GaInO3 (R32, no. 155), +3% biaxial strain in the (10-10) plane by HSE06@PBE -> calculated minimum direct band gap 2.918 eV; vs measured: unstrained GaInO3 (β-Ga2O3 type, C2/m): band gap 3.3 eV (approximate)
NbNi2Si4Zr (Pmmm, no. 47) by GGA-PBE -> calculated band-gap energy 0.00 eV
CoCu (P-6m2, no. 187), -0.8% biaxial strain in the (10-10) plane by vdW-DF -> magnetic moment per atom 0.78 Bohr magnetons per atom
spinel cadmium selenochromite (Fd-3m, no. 227), -2% uniaxial strain along [111] by GGA-PBE -> mean atomic volume 22.7 Å^3/atom; vs measured: unstrained CdCr2Se4 (Fd-3m): volume 22.12 Å³/atom (diffraction)
NiO6Sr2Te (I4/m, no. 87) by GGA-PBEsol -> magnetic moment per atom 0.20 Bohr magnetons per atom
ordered In0.25Ga0.75N (R3m, no. 160) by GGA-PBE -> m_e* 0.08 m₀
NaGaSe2 (I-42d) by GGA-PBEsol (remark: without LO-TO splitting) -> highest optical phonon frequency at Γ 254 cm^-1
HgZn2Sn (F-43m) by WC -> D(E) averaged from about 0.2 eV below to about 0.2 eV above E_F 0.391 states/eV per atom, mean Fermi velocity ⟨v_F⟩ 11.29 10⁵ m/s